First-principles data

Q: What does DFT (PBEsol) give for Ba2ZrSnO6 [P4/mmm] (-1.5% uniaxial strain along [001])?
A: The electron effective mass m* is 0.32 m_0.

Q: What does DFT (PBE) give for δ′-NbN?
A: The elastic modulus C13 is 148.8 GPa, the elastic modulus C33 is 743.6 GPa, the elastic modulus C44 is 243.2 GPa, the Poisson's ratio νH in the Hill approximation is 0.252, the vL (polycrystal) is 8.240 km/s and the polycrystalline transverse sound velocity is 4.747 km/s.
In experiments on NbN (hexagonal epsilon-NbN, P63/mmc), the Poisson's ratio is 0.272 (ceramic, 300 K, ultrasonic interferometry), the longitudinal speed of sound is 8.77 km/s (ceramic, 300 K, ultrasonic interferometry) and the transverse speed of sound is 4.91 km/s (ceramic, 300 K, ultrasonic interferometry).

Task: estimate the r2SCAN meta-GGA result for RuCoSi4 [R-3m] (pressurized to 10 GPa).
Answer: atomic volume 13.0 A^3/atom

Task: estimate the PBEsol+SOC result for LiYInP2 [Pmmm] (remark: doubtful: the k-mesh, or the interpolation on it, may be too coarse).
Answer: mean density of states in a window of roughly ±0.2 eV centred on EF 0.311 states/eV per atom